Computed values

At the mBEEF level, tetragonal RbMgBi (space group P4/nmm) shows a calculated minimum direct band gap of 0.717 eV.
According to RS-DDH, trigonal NaGaS₂ (space group P3̄m1) has a calculated minimum direct band gap of 3.094 eV.
Experimentally, MgTe (F-43m) has a band gap of 3.67 eV (2 K). According to GW (G0W0 from PBE), trigonal MgTe (space group P3̄m1) has a calculated minimum direct band gap of 3.161 eV.
At the HSE06 hybrid DFT level, Fr6H2BrCl3 (space group Cm) (+1.5% biaxial strain in the (100) plane) shows a calculated minimum direct band gap of 3.596 eV.
According to optB88-vdW, Hf2Sn3S10 (space group P-3m1) has a calculated minimum direct band gap of 1.615 eV.
At the HSE06 hybrid DFT level, monoclinic Mg₃Nb₂O₈ (space group C2/m) (-4.5% uniaxial strain along [001], other dimensions held) shows a calculated minimum direct band gap of 6.208 eV, an elastic strain energy of 14.82 meV/atom and a σ (uniaxial, tension positive) of -9.142 GPa.
At the r2SCAN+rVV10 level, 1T-HfS₂ (space group P3̄m1) (+0.75% biaxial strain in the (0001) plane) shows a calculated minimum direct band gap of 2.219 eV.
At the mBJ level, hexagonal RbY₂InS₄ (space group P6̄m2) (+2% biaxial strain in the (11-20) plane, other dimensions held) shows a calculated minimum direct band gap of 2.841 eV.